When GaAl2N3 (alloy, P63mc) is measured, the refractive index is 2.211 (film, along c, prism coupling at 632.8 nm). GaAl₂N₃ (space group I4̄m2, tetragonal) (ε_[001] = -3%, uniaxial) was studied in DFT-PBEsol, where its lowest zone-center optical phonon frequency (negative if imaginary) equals 215.6 cm-1, its mean high-frequency relative permittivity equals 4.989, its zero-frequency electronic refractive index (directional average) equals 2.233 and its Δn (n_e − n_o) equals -0.001.
Within HISS, MgPbSn4Se6 (space group P2/m) (+1.2% shear strain between [001] and [010]) is found to have an energy relative to the unstrained structure of 0.537 meV atom⁻¹ and a shear stress τ of 0.528 GPa.